crystal; space group; case; theory; volume [Å³ per atom]; expt.
Nb4C2PS; P-6m2; -2.4% biaxial strain in the (0001) plane; PBE; 13.4; -
LuAu3Al7; R-3c; -1% uniaxial strain along [11-20]; PBE; 17.9; unstrained LuAu3Al7 (R-3c): volume 17.52 Å³/atom (diffraction)
Li2GaInO4; C2/m; -; PBEsol; 9.9; -
MnFeCo6; P4/mmm; -0.8% uniaxial strain parallel to [110]; LDA; 9.7; -